## Al3 Ge1 Ni4 (space group Im-3m)
r2SCAN+rVV10 results
ΔEf: -0.5 eV atom⁻¹

## Cd1 Hg2 S5 Se1 Zn3 (space group Cm), +1.2% biaxial strain in the (001) plane
HSE06 hybrid DFT results
calculated band gap Eg: 1.4 eV

## Hf1 Se3 Te3 Zr2 (space group P31m)
DFT-LDA results
calculated band gap Eg: 0.0 eV

## Ca1 Se3 Sn2 (space group Immm), +2.25% shear strain between [001] and [010]
HSE06 hybrid DFT results
remark: doubtful: the cells may differ in a second way, such as a distortion that only some of them made, so their differences needn't come from the stated change
calculated minimum direct energy gap: 1.033 eV
strain-induced change in total energy: 0.450 meV/atom
τ: 0.389 GPa

## Al1 Cl7 Se1 (space group P1), at 6 GPa
r2SCAN+D3(BJ) results
remark: without LO-TO splitting
maximum zone-center phonon frequency (no LO-TO splitting): 570 1/cm

## TiIrCuAl (space group F-43m)
MACE-MPA-0 (machine-learned potential) results
bulk modulus B0: 192 GPa

## MnRuPdAl (space group F-43m)
r2SCAN+SOC results
remark: not the ground state
magnetic moment per atom: 1.0 μ_B/atom

## Cd3Hg2S5 (space group I-4m2)
r2SCAN meta-GGA results
remark: without LO-TO splitting
maximum zone-center phonon frequency (no LO-TO splitting): 283 1/cm

## Ag1 Cu1 Ge2 La2 (space group P-6m2)
MACE-MPA-0 (machine-learned potential) results
average volume per atom: 24 A^3/atom

## In2 Mg2 Sr1 (space group I4/mmm)
optB86b-vdW results
mean density of states in a window of roughly ±0.2 eV centred on EF: 0.451 states/eV per atom

## CdTiN2 (space group R-3m)
r2SCAN meta-GGA results
average volume per atom: 11 A^3/atom

## MgCuF4 (space group P21/c), on the lattice of MgAgF4
DFT (PBEsol) results
magnetic moment per atom: 0.2 μ_B/atom

## Bi4 Cd1 Ga4 Te1 (space group R3m), -1.5% biaxial strain in the (11-20) plane
DFT (PBEsol) results
remark: without LO-TO splitting
maximum zone-center phonon frequency (no LO-TO splitting): 197 1/cm

## titanium trisulfide (space group Cmcm)
r2SCAN+rVV10 results
calculated band gap Eg: 0.4 eV
measured: TiS3 (P21/m): band gap 1.3 eV

## Ag2 In2 Se3 Te1 (space group C2)
SevenNet-0 (machine-learned potential) results
arithmetic mean of the Voigt and Reuss shear moduli: 9.35 GPa
VRH-averaged elastic modulus E: 26.00 GPa
ω_max(Γ) of the simulation cell: 181.1 1/cm
mixing energy relative to AgInTe2 and AgInSe2 in the I-42d structure: 3.070 meV/atom
Voigt-Reuss-Hill Poisson ratio ν_VRH: 0.390
longitudinal wave speed cL in a polycrystal: 3.071 km s⁻¹

## InS (space group Pnnm)
DFT (PBEsol) results
mean high-frequency relative permittivity: 10.55
static refractive index n(0) averaged over directions: 3.248

## Ag1 Nb6 Ta1 (space group Pm-3)
DFT (PBEsol) results
softest optical mode frequency at q = 0 (negative if unstable): 93.97 1/cm

## MoP (space group P-6m2), +2.4% uniaxial strain along [1-100]
HSE06 hybrid DFT results
calculated band gap Eg: 0.0 eV
measured: unstrained MoP (P-6m2): band gap 0 eV (a metal, no gap)

## Ge2 Si3 Sn5 (space group R3m)
AM05 results
ΔEf: 0.2 eV atom⁻¹

## Cu2 Y1 Zn3 (space group Cmmm)
DFT (PBEsol) results
remark: without LO-TO splitting
maximum zone-center phonon frequency (no LO-TO splitting): 257 1/cm

## O8 Pt4 Sr1 (space group R-3m)
rMS-RPBEl results
mean density of states in a window of roughly ±0.4 eV centred on EF: 0.665 states/eV per atom

## Mo4 Nb1 Ta1 (space group Cmmm)
r2SCAN meta-GGA results
unit-cell parameter a: 4.510 Å
lattice constant b: 9.634 Å
lattice parameter c: 4.511 Å
density: 11.14 g cm⁻³
average nearest-neighbor distance: 2.746 Å
minimum first-shell distance around Mo: 2.722 Å

## CaAg2La (space group Fm-3m)
r2SCAN meta-GGA results
mean density of states in a window of roughly ±0.2 eV centred on EF: 0.740 states/eV per atom
⟨vF⟩: 4.577 10⁵ m/s
arithmetic mean of the Voigt and Reuss shear moduli: 20.03 GPa
VRH-averaged elastic modulus E: 52.99 GPa
elastic tensor component C11: 72.06 GPa
elastic tensor component C12: 38.87 GPa

## Cd2 Hg1 S1 Se2 Te1 Zn1 (space group Pm)
r2SCAN+D3(BJ)+SOC results
remark: doubtful
hole effective mass (harmonic mean over directions): 0.162 m_e

## cubic lithium zinc antimonide
GW (G0W0 from PBE) results
calculated minimum direct energy gap: 1.461 eV

## Ag1 Y1 (space group P63/mmc)
r2SCAN meta-GGA results
remark: doubtful
⟨vF⟩: 4.480 10⁵ m/s

## YNbO4 (space group P2/c)
MS-B86bl results
calculated band gap Eg: 3.7 eV
measured: YNbO4 (C2/c): band gap 4.1 eV (powder, absorption edge and luminescence excitation)

## Bi1 Ca1 Li1 (space group I4/mmm)
HSE06 hybrid DFT results
ΔEf: -0.8 eV atom⁻¹

## Bi1 In1 Sb2 Te6 (space group Imm2)
DFT (PBEsol) results
bulk modulus B0: 49 GPa

## Ag3 Au4 (space group I4/mmm)
DFT-LDA results
mean density of states in a window of roughly ±0.2 eV centred on EF: 0.309 states/eV per atom

## HfFe2Pd9 (space group P-3m1)
optB88-vdW results
remark: not the ground state
magnetic moment per atom: 0.7 μ_B/atom

## C1 Hf1 N2 Zr3 (space group Imm2)
r2SCAN meta-GGA results
bulk resistivity at room temperature: 52 micro-ohm cm